crystal; space group; system; functional; cell volume per atom [Å³ per atom]; experiment
C11H7N; P21; +0.75% biaxial strain in the (001) plane; PET-MAD-S 1.6+D3(BJ) (machine-learned potential); 10; unstrained C11H7N (P21): volume = 10.20 Å³/atom (100 K, diffraction)
Sc2Ni6B; Fm-3m; +0.8% uniaxial strain along [110]; DFT (PBEsol); 12; -
Y5AuIn4; P4/mmm; -; PET-OMat-S (machine-learned potential); 26; -
MgNiGa5; P4/mmm; -; SevenNet-0 (machine-learned potential); 17; -
VNi7; Fm-3m; -; DFT (PBEsol); 11; -
Al2In6P2Sb5As; Cm; -; DFT (PBEsol); 30; -
orpiment (As2S3); P21/c; +2% biaxial strain in the (010) plane; PET-OMat-S+D3(BJ) (machine-learned potential); 23; unstrained As2S3 (P21/c): volume = 23.14 Å³/atom (diffraction)
Cu2ZnGeTe4; Aem2; -; MACE-MPA-0 (machine-learned potential); 29; -
Hf3Zr3CoSb2; P-62m; -; HSE06 hybrid DFT; 21; -
beta-hafnium; -; -; BEEF-vdW; 22; Hf (P63/mmc): volume = 22.38 Å³/atom (diffraction)
SnGe3O8; C2/m; +1% uniaxial strain along [100]; DFT (PBEsol); 10; -
ZnSnP14; Pnma; -; r2SCAN meta-GGA; 21; -